Computed values

Co3Pt4Sn4 [No. 156] by SevenNet-0 (machine-learned potential) (remark: without LO-TO splitting) → maximum zone-center phonon frequency (no LO-TO splitting) 193 cm^-1
PdPtGaAl [P4mm] by SevenNet-l3i5 (machine-learned potential) (remark: doubtful: it relaxed to a cell whose proportions differ from the given one's by over 8%; without LO-TO splitting) → maximum zone-center phonon frequency (no LO-TO splitting) 291 cm^-1
Cs2LiBiBr6 [No. 123], at the lattice parameters of Cs2LiBiI6 by PET-OMat-S (machine-learned potential) (remark: without LO-TO splitting) → maximum zone-center phonon frequency (no LO-TO splitting) 168 cm^-1
Ta2NbN3 [R32], +0.8% biaxial strain in the (10-10) plane by LDA (remark: without LO-TO splitting) → maximum zone-center phonon frequency (no LO-TO splitting) 584 cm^-1
ordered Sn0.75Si0.25C [No. 215], under biaxial strain of -1.2% in the (001) plane by PBE (remark: without LO-TO splitting) → maximum zone-center phonon frequency (no LO-TO splitting) 686 cm^-1
hcp nickel, under biaxial strain of +3% in the (0001) plane by revPBE (remark: without LO-TO splitting) → maximum zone-center phonon frequency (no LO-TO splitting) 308 cm^-1
copper(I) oxide (Cu2O) [No. 224], under biaxial strain of +2.4% in the (111) plane by PW91 (remark: without LO-TO splitting) → maximum zone-center phonon frequency (no LO-TO splitting) 606 cm^-1 [experiment: unstrained Cu2O (cuprite, Pn-3m): highest zone-centre phonon 605 cm⁻¹ (single crystal, infrared reflectance with Kramers-Kronig transformation)]
ordered Al0.75In0.25P [No. 215], +0.5% [001] uniaxial strain by PET-OMAD-S (machine-learned potential) (remark: without LO-TO splitting) → maximum zone-center phonon frequency (no LO-TO splitting) 420 cm^-1